Calculated properties

MACE-MPA-0 (machine-learned potential) predicts that BaCa2LaAu (P4/mmm) has a formation energy of -0.3 eV/atom.

HSE06 predicts that TiMnGa (I4mm) has a formation energy of 0.2 eV/atom.

r²SCAN+rVV10+SOC predicts that Y3ZnAl2 (P4/mmm) has a formation energy of -0.5 eV/atom.

LDA predicts that Si2GeSSe5 (P3m1) has a formation energy of -0.3 eV/atom.

LDA predicts that YAlF6 (Fm-3m) has a formation energy of -4.1 eV/atom.

AM05 predicts that MgTiPdIn (P4mm) has a formation energy of -0.4 eV/atom.

r²SCAN+rVV10 predicts that Hf2ZrTa3Ti6 (Cmmm) has a formation energy of 0.1 eV/atom.

rev-vdW-DF2 predicts that Ir3Pd3Ge2Si (P-6) (remark: doubtful: it includes the strain energy of another functional's geometry) has a formation energy of -0.2 eV/atom.

MACE-MPA-0 (machine-learned potential) gives WVC2 (Pmm2) a formation energy of -0.2 eV/atom.

r²SCAN gives MgMoAu2 (P4/mmm) a formation energy of -0.1 eV/atom.

PBEsol predicts that Hf2Sn (P6_3/mmc) has a formation energy of -0.4 eV/atom.

vdW-DF-C09 predicts that MoCu2 (I4/mmm) has a formation energy of 0.2 eV/atom.

r²SCAN+D3(BJ)-ATM gives Rb2AgZrOF5 (I4mm) a formation energy of -3.0 eV/atom.

BEEF-vdW predicts that NiHf (P2_1/m) has a formation energy of -0.5 eV/atom. Experimentally, NiHf (Cmcm) has a formation enthalpy of -96.7 kJ/mol (by direct synthesis calorimetry).

TPSS predicts that ordered FrBa0.5Sr0.5F3 (Fm-3m) (remark: doubtful: it includes the strain energy of another functional's geometry) has a formation energy of -3.4 eV/atom.

r²SCAN gives Ba4CuAg7 (Fmm2) a formation energy of -0.2 eV/atom.